CHGNet 0.3.0+D3(BJ) (machine-learned potential) predicts that 1T-SnSe2 (remark: without LO-TO splitting) has an ω_max(Γ) of 167 cm⁻¹.

DFT-PBE predicts that MgZn2O3 (Imm2) (+1% biaxial strain in the (001) plane) (remark: without LO-TO splitting) has an ω_max(Γ) of 519 cm⁻¹.

DFT-PBEsol predicts that Al3AsSb2 (P3m1) (+1.5% shear strain between [0001] and [1-100]) (remark: without LO-TO splitting) has an ω_max(Γ) of 354 cm⁻¹.

PET-OMat-S (machine-learned potential) predicts that Hf2Si3N5 (I4/mmm) (remark: without LO-TO splitting) has an ω_max(Γ) of 737 cm⁻¹.

DFT-PBEsol predicts that B2 YZn (Pm-3m) (remark: without LO-TO splitting) has an ω_max(Γ) of 149 cm⁻¹.

SevenNet-l3i5 (machine-learned potential) predicts that Pb2SbNbO6 (Pmm2) (remark: without LO-TO splitting) has an ω_max(Γ) of 805 cm⁻¹.

r²SCAN+D4 predicts that BiSbSe3 (R3m) (remark: without LO-TO splitting) has an ω_max(Γ) of 198 cm⁻¹.

PET-OMAD-S (machine-learned potential) gives a 2D form of AuInS2 (on the lattice of AuInSe2) (remark: without LO-TO splitting) an ω_max(Γ) of 302 cm⁻¹.

PET-OMat-S+D3(BJ) (machine-learned potential) predicts that BeZnSe2 (P3m1) (remark: without LO-TO splitting) has an ω_max(Γ) of 518 cm⁻¹.

PET-OMAD-S (machine-learned potential) predicts that Cd2MgSe3 (I-4m2) (remark: without LO-TO splitting) has an ω_max(Γ) of 282 cm⁻¹.

PET-MAD-S 1.6+D3(BJ) (machine-learned potential) gives LiSbBr4 (R-3m) (remark: without LO-TO splitting) an ω_max(Γ) of 241 cm⁻¹.

PET-OMat-S (machine-learned potential) predicts that ordered NiGe0.25Si0.75 (Pm) (remark: without LO-TO splitting) has an ω_max(Γ) of 393 cm⁻¹.

In experiments on BP (zinc blende, F-43m), the highest zone-centre phonon is 794 cm⁻¹ (300 K, Raman scattering). WC predicts that wurtzite BP (P63mc) (remark: without LO-TO splitting) has an ω_max(Γ) of 806 cm⁻¹.

PET-OMAD-S (machine-learned potential) gives Li2TaAsO6 (R-3) (remark: without LO-TO splitting) an ω_max(Γ) of 861 cm⁻¹.

WC gives V2MoRu (Fm-3m) (at 4.5 GPa) (remark: without LO-TO splitting) an ω_max(Γ) of 265 cm⁻¹.

Measurements on unstrained Na3PS4 (P-421c) find a highest zone-centre phonon of 570 cm⁻¹ (powder, 100 K, Raman). DFT-PBEsol predicts that Na3PS4 (I-43m) (+3% uniaxial strain along [111]) (remark: without LO-TO splitting) has an ω_max(Γ) of 518 cm⁻¹.

DFT (LDA) gives InBAs2 (P-4m2) (+1.5% biaxial strain in the (001) plane) (remark: without LO-TO splitting) an ω_max(Γ) of 574 cm⁻¹.

PET-OMat-S (machine-learned potential) predicts that CuAu-ordered In0.5Ga0.5Sb (-1% uniaxial strain along [110]) (remark: without LO-TO splitting) has an ω_max(Γ) of 192 cm⁻¹.

DFT-PBE gives a sheet of WTe2 (-0.8% uniaxial strain in its plane, at right angles to a shortest lattice vector) (remark: without LO-TO splitting) an ω_max(Γ) of 237 cm⁻¹.

MACE-MPA-0 (machine-learned potential) gives MgMn5Ir2 (Amm2) (remark: without LO-TO splitting) an ω_max(Γ) of 329 cm⁻¹.

SevenNet-0 (machine-learned potential) predicts that Sc2H3P3O9 (P63/m) (+2.4% biaxial strain in the (0001) plane) (remark: without LO-TO splitting) has an ω_max(Γ) of 2314 cm⁻¹.

DFT-PBE gives In2AlAs3 (P3m1) (remark: without LO-TO splitting) an ω_max(Γ) of 346 cm⁻¹.

MEAM (force field) gives MnCoNi6 (Pmm2) (remark: without LO-TO splitting) an ω_max(Γ) of 296 cm⁻¹.

MACE-MPA-0 (machine-learned potential) gives Ga5N2P3 (Imm2) (remark: without LO-TO splitting) an ω_max(Γ) of 450 cm⁻¹.